DFT results

Formula; Symmetry; System; lab value; Functional; Remark; Result
Ca2Ag3; P-3m1; -; -; DFT-HSE06; -; bulk modulus B0 29 GPa
BaSe₃; P4̄2₁m; -; smallest direct gap 1.7 eV (powder, optical absorption edge); HLE16; -; computed minimum direct band gap 1.535 eV
Pt3Cd2Cu; P-3m1; -; -; DFT-HSE06; -; volume 16 A^3/atom
Bi₂NbTa; Pmm2; (010)-plane biaxial strain: -2%; -; PET-MAD-S 1.6 (machine-learned potential); -; minimum optical phonon frequency ω_min at the Γ point (imaginary modes negative) 41.69 cm⁻¹
Al₅InAs₃Sb₃; P3m1; -; -; DFT-PBEsol; -; computed minimum direct band gap 0.334 eV
CrS; P6₃/mmc; using the CrSe cell parameters; -; r2SCAN+rVV10; -; net magnetic moment μ 2.0 μ_B/atom
TiMgN₂; I4₁/amd; using the MgTaN₂ cell parameters; -; DFT-r2SCAN; without LO-TO splitting; highest phonon wavenumber at q = 0 (without LO–TO splitting) 573 cm⁻¹
NiSrF₆; R3̄m; (112̄0)-plane biaxial strain: -3%; -; DFT-HSE06; -; computed band gap Eg 3.8 eV
Sc₆Y₂O; Fm3̄m; -; -; WC; -; N(E) within ~0.2 eV of EF 1.457 states/eV per atom
Mo₄HfSc; F4̄3m; -; -; optB88-vdW; -; ΔEf -0.1 eV/atom
IrCoLuGe₂; I4̄m2; -; -; DFT-PBEsol; -; "N(E) within ~0.2 eV of EF 0.434 states/eV per atom; Hill shear modulus 72.89 GPa; Young's modulus (Voigt–Reuss–Hill average) 189.8 GPa; single-crystal elastic constant C11 230.2 GPa; single-crystal elastic constant C12 123.6 GPa; single-crystal elastic constant C13 114.2 GPa"
CuAgP; F-43m; -; -; HISS; -; "N(E) within ~0.4 eV of EF 0.349 states/eV per atom; maximum zone-centre vibrational frequency of the computational cell 275.6 cm⁻¹; E_mix (ref. Cu₂P and Ag₂P, both Fm3̄m) 80.62 meV/atom"
CuSr₂O₂F; R3̄m; -; -; r2SCANh; -; computed band gap Eg 3.5 eV
Pb₃Sr₂BaSe₄S₂; C2; -; -; DFT-HSE06; -; computed band gap Eg 2.2 eV
Sn₃GeS₂Se₆; P3m1; -; -; optB88-vdW; without LO-TO splitting; highest phonon wavenumber at q = 0 (without LO–TO splitting) 301 cm⁻¹
WMoRh2; Pmm2; -; -; DFT-r2SCAN; -; ΔEf -0.2 eV/atom